formula  symmetry  case  measured  method  result
tetragonal potassium azide  I4/mcm  -2% axial strain in the [100] direction  unstrained KN3 (I4/mcm): volume 16.62 Å³/atom (diffraction)  DFT (LDA)  volume 15 Å³ per atom
IrNaTe₂  R3m  -  -  DFT-PBEsol  hole mass (harmonic mean over directions) 0.480 m_e; shear modulus (Hill average) 14.49 GPa; Young's modulus (Hill average) 39.47 GPa; elastic constant C11 112.2 GPa; elastic constant C12 38.72 GPa
In₃Rh₂Sc₃  P6̄2m  -  -  MS2  volume 19 Å³ per atom
GaAgSe₂O₈  C2/m  -  -  DFT-HSE06  computed band gap 3.3 eV
LuPd4In  F-43m  -  -  DFT-HSE06  Poisson's ratio (Hill average) 0.367; longitudinal speed of sound in a polycrystal 4.049 km/s; transverse speed of sound in a polycrystal 1.854 km/s; elastic Debye temperature 238.5 K
BaSrNBr  R3̄m  -  -  r2SCAN+D3(BJ)  computed band gap 1.8 eV
VTa₂C₃  P3̄m1  -  -  DFT-HSE06  bulk modulus 341 GPa
GaBiAg₂S₄  I4̄  -  -  r2SCAN+D3(BJ)  hole mass (harmonic mean over directions) 0.739 m_e
KInRuH6  P312  -  -  DFT (LDA)  energy of formation -0.3 eV per atom
Zn₄PbSe₂Te₃  R3m  -  -  PBEsol+D3(BJ)  hole mass (harmonic mean over directions) 0.281 m_e
AlSr₂BaO  P4/mmm  using the BaSr₂InO cell parameters  -  DFT-PBEsol  resistivity times mean free path, ρλ (along c) 27.09 10⁻¹⁶ Ω m²
ordered Zn₀.₂₅Cd₀.₇₅O₂  R3̄  -  -  MACE-MPA-0 (machine-learned potential)  bulk modulus 120 GPa